First-principles data

Crystal  Symmetry  System  Method  Atomic volume [Å³ per atom]  experiment
TaNb3  Fm-3m  -2% biaxial strain in the (001) plane  GGA-PBEsol  17.2  -
Cu₃Cr₂MnO₆  No. 12  -  PBE+U  11.7  -
ScFe6Ge6  P6/mmm  spins ferromagnetic  GGA-PBE  13.8  ScFe6Ge6 (P6/mmm): volume = 13.66 Å³/atom (diffraction)
TlBiS2  R-3m  at 0.5 GPa  PET-OMAD-S (machine-learned potential)  25.8  TlBiS2 (R-3m) at ambient pressure: volume = 26.59 Å³/atom (295 K, diffraction)
ZrCoBi  F-43m  -  PET-OMat-S (machine-learned potential)  20.1  -
TiSiO4  Cmmm  +1% uniaxial strain along [001]  MACE-MPA-0 (machine-learned potential)  9.3  -
HfZrSi₂O₈  No. 119  ε_[001] = +3%, uniaxial  PET-OMat-S+D3(BJ) (machine-learned potential)  11.0  -
MgZnO2  Cm  -  GGA-PBEsol  11.9  -
InB₃N₄  No. 12  -  rev-vdW-DF2  10.5  -
EuNi₂As₂  No. 139  biaxial ε_∥ = +1.6%, (001) plane  GGA-PBE  17.4  -
CdZnO2  Cmmm  -  r²SCAN  14.7  -
ordered PbS₀.₅Se₀.₅  No. 227  -  PET-OMAD-S (machine-learned potential)  27.1  -